{"compound": "As2 Ga3 In3 P4", "space_group": "Cm", "method": "PBE+D3(BJ)", "harmonic average of the effective mass of holes over crystal directions [m_e]": 0.083}
{"compound": "alpha-LaC₂", "experiment": "volume = 16.95 Å³/atom (diffraction)", "method": "PBEsol", "average volume per atom [Å3/atom]": 16.5}
{"compound": "Ba2 In1 Nb1 O6", "space_group": "P4/mmm", "system": "external pressure of 3 GPa", "method": "PBE", "lattice parameter along the a axis [angstrom]": 4.144, "unit-cell parameter c [angstrom]": 8.438, "crystal density [g/cm3]": 6.628, "average nearest-neighbour interatomic distance [angstrom]": 2.185, "shortest In–X distance (X in the first shell) [angstrom]": 2.072, "maximum distance from In to its first-shell neighbors [angstrom]": 2.291}
{"compound": "Ir1 Mo4 Nb2 Pt1", "space_group": "Pm", "method": "LDA", "E_f [eV per atom]": -0.23}
{"compound": "Al3 In2 N5", "space_group": "R3m", "system": "+1% (0001) biaxial strain", "method": "PBEsol", "lattice parameter along the a axis [angstrom]": 3.290, "unit-cell parameter c [angstrom]": 40.27, "crystal density [g/cm3]": 5.023, "average nearest-neighbour interatomic distance [angstrom]": 1.938, "shortest Al–X distance (X in the first shell) [angstrom]": 1.861, "maximum distance from Al to its first-shell neighbors [angstrom]": 1.987}
{"compound": "Mo3 S1 Se7 W1", "system": "two-dimensional (2D) nanosheet, isotropic in-plane strain of +1%", "method": "Stillinger-Weber (force field)", "E_strained − E_unstrained [meV atom⁻¹]": 2.604, "average in-plane stress σ2D (+ tensile, − compressive) [N/m]": 1.315}
{"compound": "B2 Ga1 N3", "space_group": "Cmcm", "method": "PET-MAD-S 1.6 (machine-learned potential)", "remark": "doubtful: it includes the strain energy of another functional's geometry", "E_f [eV per atom]": -0.80}
{"compound": "BaAl2ZrO6", "space_group": "I-42m", "method": "PBEsol", "electron band mass [m_e]": 2.14}
{"compound": "Co3 Ru1 Si8", "space_group": "Cmmm", "method": "LDA", "lattice parameter along the a axis [angstrom]": 7.536, "lattice parameter b [angstrom]": 10.88, "unit-cell parameter c [angstrom]": 3.745, "crystal density [g/cm3]": 5.435, "average nearest-neighbour interatomic distance [angstrom]": 2.289}
{"compound": "K3 Li1 O2", "space_group": "Pn-3m", "system": "external pressure of 12 GPa", "method": "r2SCAN", "average volume per atom [Å3/atom]": 15.7}
{"compound": "rock-salt KBr", "space_group": "Fm-3m", "experiment": "band gap = 7.5 eV", "method": "PBE", "theoretical Eg (direct) [eV]": 4.312}
{"compound": "Mg3 P2", "space_group": "P-3m1", "system": "-0.5% (0001) biaxial strain", "method": "PET-OMat-S (machine-learned potential)", "E_strained − E_unstrained [meV atom⁻¹]": 0.447, "mean in-plane stress σ∥ (positive = tensile) [GPa]": -0.732}